Simulation summary

anorpiment (As2S3) (P-1); r²SCAN+rVV10; bulk modulus 18 GPa; vs measured: As2S3 (monoclinic alpha (orpiment), P21/c): bulk modulus = 13.3 GPa (300 K, high-pressure powder XRD)
RbNbTeO₆ (Imma); DFT (r2SCAN); bulk over shear modulus 1.38; longitudinal sound speed 7.06 km/s; transverse sound speed 4.29 km/s; mean sound speed 4.74 km/s; Debye temperature 570 K; minimum lattice thermal conductivity 1.4 W/(m K)
Zr₃CoIr₂ZnAl₂ (Amm2); DFT (r2SCAN); resistivity times mean free path along worst axis 35.0 ×10⁻¹⁶ Ω m²
Sc₄Co₂Ni (R3̄m); DFT (r2SCAN); electrons per atom (filled shells, Sc 3d) 1.9; band centre from the Fermi level (filled shells, Sc 3d) -1.69 eV; electrons per atom (filled shells, Co 3d) 8.0; band centre from the Fermi level (filled shells, Co 3d) -1.61 eV; electrons per atom (filled shells, Ni 3d) 8.8; band centre from the Fermi level (filled shells, Ni 3d) -2.18 eV
BaCuBSe₃ (C2/m); r²SCAN+rVV10; electron mass (along b) 0.22 m_e; electron mass (at 2° from the normal to the bc plane) 1.0 m_e; electron mass (at 2° from c) 1.2 m_e
TlEuS₂ (R3̄m); hybrid DFT (HSE06); computed band gap 0.42 eV
Sc₃Zr₂N₄ (C2/m); DFT (r2SCAN); elastic constant (C46) 10.2 GPa
RbMnHP₃O₁₀ (C2/c); r²SCAN+U; formation energy -2.32 eV per atom
LaTiSbO₆ (P3̄1c); hybrid DFT (HSE06); computed least direct gap 4.90 eV; computed band gap with spin-orbit coupling 4.82 eV; computed least direct gap with spin-orbit coupling 4.90 eV
NaBa₄CuO₄(CO₃)₂ (I4̄2m); DFT (r2SCAN); bulk over shear modulus 2.19; longitudinal sound speed 4.87 km/s; transverse sound speed 2.59 km/s; mean sound speed 2.90 km/s; Debye temperature 353 K; minimum lattice thermal conductivity 0.94 W/(m K)
CsGaAl₂Cl₈ (R3̄); r²SCAN+rVV10; energy above hull 22 meV/atom; cohesive energy 3.64 eV/atom; density 2.59 g/cm³
Ni₅RhIn₃Sn₃ (Pmm2); DFT (r2SCAN); computed band gap with spin-orbit coupling 0.00 eV
Bi₃AuO₇ (C222₁); DFT (r2SCAN); electrons per atom (filled shells, Bi 6s) 1.8; band centre from the Fermi level (filled shells, Bi 6s) -8.65 eV; electrons per atom (filled shells, Bi 6p) 1.3; band centre from the Fermi level (filled shells, Bi 6p) -4.09 eV; electrons per atom (filled shells, Au 5d) 8.3; band centre from the Fermi level (filled shells, Au 5d) -5.81 eV
Sc₄Ni₃Ru (P4/mmm); DFT (r2SCAN); plasma frequency 5.06 eV; rms Fermi velocity 5.24 ×10⁵ m/s; resistivity times mean free path 10.5 ×10⁻¹⁶ Ω m²; lowest plasma frequency 4.74 eV; highest plasma frequency 5.65 eV; resistivity times mean free path along best axis 8.72 ×10⁻¹⁶ Ω m²
Tl2HgUBr6 (P1); hybrid DFT (HSE06); computed least direct gap 2.80 eV
C4H5N5O4 (Pc); r²SCAN+rVV10 shifted to the HSE06 gap; refractive index at long wavelengths 1.96; electronic permittivity 3.83; refractive index at 589 nm 2.22; birefringence at long wavelengths 0.757; birefringence at 589 nm 1.238; onset of direct absorption at 1 per μm 2.47 eV